formula; space group; case; theory; result; experiment
ordered Mg0.5Zn0.5O; Cm; (001) plane strained biaxially by -3%; DFT-PBEsol; "ΔE vs. the undeformed cell 14.63 meV per atom; mean in-plane normal stress in the tension-positive convention -6.632 GPa"; -
Bi2S3; Pnma; uniaxial strain ε = -1% along [010]; DFT-HSE06; theoretical energy gap 1.81 eV; unstrained Bi2S3 (orthorhombic, Pnma): band gap = 1.3 eV
CdIn2Se4; I-42m; (001) plane strained biaxially by -2.4%; DFT-PBEsol; relative change in the (001) interplanar spacing 2.696 %; -
BeZnSeTe; P3m1; +1.5% biaxial strain in the (0001) plane; PBE+D3(BJ); volume 22.7 A^3/atom; -
MgSbF5; P21/c; (010) plane strained biaxially by +0.8%; DFT (LDA); conduction-band effective mass 0.88 mₑ; -
Ti4VCN4; R3m; +0.75% biaxial strain in the (0001) plane; SevenNet-l3i5 (machine-learned potential); "ΔE vs. the undeformed cell 1.424 meV per atom; mean in-plane normal stress in the tension-positive convention 3.164 GPa"; -
Ga3P2Sb; I-4m2; -; PET-MAD-S 1.6+D3(BJ) (machine-learned potential); volume 22.5 A^3/atom; -
LiBiO3; R-3c; lattice parameters set to LiNbO3 values; DFT (LDA); "mean NN distance 1.800 Å; ⟨dNN⟩ (Bi site, 6-fold coordination) 2.032 Å"; -